- Li2SrTa2Se7 (I4/mmm): PBE density 5.909 g/cm³, mean distance to the nearest neighbour 2.626 Å, lattice constant a 5.153 Å, lattice constant c 21.50 Å, mean distance from the Se site to its first shell of neighbours 2.580 Å
- SrCaGe (Pnma): PBEsol density 3.737 g/cm³, mean distance to the nearest neighbour 3.095 Å, lattice constant a 8.015 Å, lattice constant b 4.913 Å, lattice constant c 9.042 Å, mean distance from the Ge site to its 9 nearest neighbours 3.268 Å [measured: a = 8.124, b = 4.949, c = 9.184 Å (single crystal, single-crystal X-ray diffraction, on the paper's own axes)]
- AlB2-type TiB2 (P6/mmm): PBE density 4.499 g/cm³, mean distance to the nearest neighbour 1.960 Å, lattice constant a 3.031 Å, lattice constant c 3.224 Å, mean distance from the Ti site to its 12 nearest neighbours 2.379 Å [measured: density 4.5 g/cm³ (hexagonal, hP3), a = 3.03, c = 3.23 Å (AlB2 type)]
- zirconium orthogermanate (P-4m2): r2SCAN density 5.910 g/cm³, mean distance to the nearest neighbour 1.944 Å, lattice constant a 3.432 Å, lattice constant c 5.436 Å, mean distance from the Ge site to its 4 nearest neighbours 1.908 Å
- La2NiAlO6 (P4/mmm): PBEsol density 7.073 g/cm³, mean distance to the nearest neighbour 2.036 Å, lattice constant a 5.308 Å, lattice constant c 3.829 Å, mean distance from the Ni site to its 6 nearest neighbours 1.895 Å
- SnBi2Te4 (I-4m2): PBEsol density 7.302 g/cm³, mean distance to the nearest neighbour 3.090 Å, lattice constant a 6.214 Å, lattice constant c 12.33 Å, mean distance from the Sn site to its 6 nearest neighbours 3.096 Å [measured: SnBi2Te4 (trigonal, R-3m): density 7.49 g/cm³ (calculated from lattice parameters)]
- titanium orthosilicate (C2): PBE density 2.028 g/cm³, mean distance to the nearest neighbour 1.705 Å, lattice constant a 9.225 Å, lattice constant b 5.328 Å, lattice constant c 9.326 Å, β of the conventional cell 90.22 °
- lutetium orthoniobate (P2/c): PBE density 7.722 g/cm³, mean distance to the nearest neighbour 1.967 Å, lattice constant a 5.062 Å, lattice constant b 5.391 Å, lattice constant c 5.254 Å, β of the conventional cell 95.45 °
- AgCu2Ga (F-43m): PBEsol density 9.322 g/cm³, mean distance to the nearest neighbour 2.602 Å, lattice constant a 6.010 Å, mean distance from the Ga site to its 8 nearest neighbours 2.602 Å
- Li2NiFeO4 (I-4m2): PBE density 4.674 g/cm³, mean distance to the nearest neighbour 1.938 Å, lattice constant a 4.070 Å, lattice constant c 8.252 Å, mean distance from the Ni site to its 6 nearest neighbours 2.003 Å
- Sr2GaVO6 (Fm-3m): PBEsol density 5.740 g/cm³, mean distance to the nearest neighbour 2.051 Å, lattice constant a 7.683 Å, mean distance from the V site to its 6 nearest neighbours 1.873 Å
- KSbV2O8 (R-3): PBE density 3.325 g/cm³, mean distance to the nearest neighbour 1.852 Å, lattice constant a 5.257 Å, lattice constant c 24.46 Å, mean distance from the V site to its 4 nearest neighbours 1.730 Å
- CdHgSeTe (I-4m2): PBE density 6.445 g/cm³, mean distance to the nearest neighbour 2.751 Å, lattice constant a 9.111 Å, lattice constant c 12.90 Å, mean distance from the Hg site to its 4 nearest neighbours 2.801 Å
- B2 RuTa (Pm-3m): PBE density 14.65 g/cm³, mean distance to the nearest neighbour 2.749 Å, lattice constant a 3.174 Å, mean distance from the Ta site to its 8 nearest neighbours 2.749 Å [measured: a = 3.187 Å (diffraction); RuTa (L1_0, P4/mmm): density 14.83 g/cm³]
- Nb2S3Se (P-3m1): PBE+D3(BJ) density 5.173 g/cm³, mean distance to the nearest neighbour 2.485 Å, lattice constant a 3.335 Å, lattice constant c 24.06 Å
- Mg (Im-3m): PBEsol density 1.799 g/cm³, mean distance to the nearest neighbour 3.077 Å, lattice constant a 3.553 Å, mean distance from the Mg site to its 8 nearest neighbours 3.077 Å [measured: Mg (P63/mmc): density 1.74 g/cm³ (cast)]